According to r2SCAN+rVV10, rhombohedral NbNS (R-3m, No. 166) has a density of 4.99 g/cm³, an energy above competing phases of -38 meV/atom and a cohesive energy of 6.04 eV/atom.
According to r²SCAN, MgCoNi2B2 (P6222) has a formation energy of -0.32 eV per atom.
According to r2SCAN+U, monoclinic MoP2O8 (C2, No. 5) (element: Li) has a mean voltage of filling it with Li of 2.86 V and a capacity on filling it with Li of 92 mAh/g.
According to r2SCAN+rVV10, tetragonal K3ReO4 (I-42m, No. 121) has a bulk modulus of 40 GPa.
According to r2SCAN+U, tetragonal Ba2VWO6 (P4/mmm, No. 123) has a largest atomic moment of 1.48 μB, a magnetisation of 0.00 T and a lead of parallel spins over the best other order of -121 meV per magnetic atom.
At the GGA-PBEsol level, tetragonal YPt4Be4 (P4/nmm, No. 129) shows a magnetic moment of 0.00 μB per atom.
At the r2SCAN+rVV10 level, delafossite SmCuO2 shows a volume of 16.4 Å³ per atom. Experiment gives SmCuO2 (R-3m) a volume of 16.51 Å³/atom (diffraction).
According to r²SCAN, CsNiO2 (C2/c) has a density of 4.22 g/cm³, an energy above competing phases of 12 meV/atom and a cohesive energy of 4.07 eV/atom.
According to r2SCAN+rVV10, cubic Cs4NaCl3 (Pm-3m, No. 221) has a volume of 47.2 Å³ per atom.
At the r2SCAN+rVV10 level, vacancy-ordered double perovskite Rb2PtBr6 (Fm-3m) shows a volume of 30.7 Å³ per atom.
At the r²SCAN level, triclinic NiSe6I2 (P-1, No. 2) shows an electronic permittivity by r2SCAN of 9.85.
At the r²SCAN level, Y2Ir6P (R-3m) shows a formation energy of -0.61 eV per atom.
At the r2SCAN+U level, rhombohedral K2Co2O5 (R-3m, No. 166) shows a formation energy of -1.20 eV per atom.
According to r²SCAN, trigonal GdLuCu2Ge2 (P3m1, No. 156) has a density of 9.03 g/cm³, an energy above competing phases of 0 meV/atom, a cohesive energy of 4.70 eV/atom and a states at Fermi level of 0.15 per eV per atom.
According to r2SCAN+U, rhombohedral Zn2CoSbO6 (R3, No. 146) has a computed band gap of 2.73 eV.
According to r²SCAN, orthorhombic Na3HgF5 (Cmmm, No. 65) has a magnetic moment of 0.00 μB per atom.
At the r2SCAN+rVV10 level, monoclinic KNbI3 (C2/m, No. 12) shows a volume of 34.0 Å³ per atom.
According to r²SCAN, tetragonal LiAuF4 (lithium tetrafluoroaurate) (P-42c, No. 112) has a density of 4.13 g/cm³ and a cohesive energy of 3.23 eV/atom.
At the HSE level, monoclinic Nb(BO3)(TeO3) (Pc, No. 7) shows a formation energy of -2.05 eV per atom.
According to r2SCAN+U, monoclinic LaNiO2 (C2/m, No. 12) has a formation energy of -2.40 eV per atom.
At the GGA-PBE level, CeRe2Si (Cmcm) shows a volume of 17.7 Å³ per atom.
At the r2SCAN+rVV10 level, tetragonal Li6Si2O7 (lithium pyrosilicate) (P-42_1m, No. 113) shows a volume of 10.3 Å³ per atom. When it is measured, the volume is 9.68 Å³/atom (diffraction).
At the LAK level, tetragonal Ba2SiP4 (I-42d, No. 122) shows a magnetic moment of 0.00 μB per atom.
At the r²SCAN level, hexagonal LiYSi (P6_3/mmc, No. 194) shows a shear modulus of 58 GPa and a Young's modulus of 136 GPa.